PBE+D3(BJ) run on Ga2TeSe (#160) finished: heat of formation = -0.4 eV/atom
PBE run on MoSi2-type FeAl2 (I4/mmm), (100) surface, 8.9 Å film (remark: doubtful) finished: surface formation energy = 2.5 J/m2
SevenNet-l3i5 (machine-learned potential) run on tin(II) oxide, V_O^× defect in a sheet, 36-atom host supercell, O-rich regime finished: formation energy E_f = 3.9 eV
PET-OMAD-S (machine-learned potential) run on In3Al2GaN6 (#157) finished: heat of formation = -0.5 eV/atom
rSCAN run on zirconium(III) nitride (#194) finished: DOS near EF (about ±0.4 eV) = 0.255 states/eV per atom
PBEsol run on elemental iron (#225), (001) facet, 13.6-Å-thick slab (remark: doubtful) finished: DOS near EF (about ±0.2 eV) = 1.198 states/eV per atom, degree of spin polarisation around EF = -16.21 %, largest on-site spin moment = 2.569 μ_B
HSE06 run on MgCdZn2Ge2O8 (#44) (remark: doubtful: it includes the strain energy of another functional's geometry) finished: enthalpy of mixing ΔH_mix from the Imma end members CdZnGeO4 and MgZnGeO4 = 13.86 meV/atom
PBEsol run on iron diarsenide (#58), (100) facet, 7.9-Å-thick slab finished: vacuum work function = 4.8 eV
MACE-MPA-0 (machine-learned potential) run on ZrSc2Ru3P3 (#38) finished: Debye temperature derived from elastic moduli = 470.4 K
r2SCAN run on InAlP2 (R3m), (11-20) surface, 9.9 Å film finished: calculated minimum direct energy gap = 1.637 eV [experiment: Al0.5In0.5P (alloy, F-43m): smallest direct gap 2.69 eV (film, 5 K)]
PBE run on elemental ruthenium, (10-10) film, t ≈ 7 Å, outermost Ru atoms replaced with Pt finished: average nearest-neighbour interatomic distance = 2.628 Å, distance between the outermost atomic planes = 5.391 Å, first-neighbor distance from a substitutional site to the film's host atoms = 2.655 Å
LDA run on Y2Sc3N5 (#12), (100) facet, 9.5-Å-thick slab finished: IP = 2.9 eV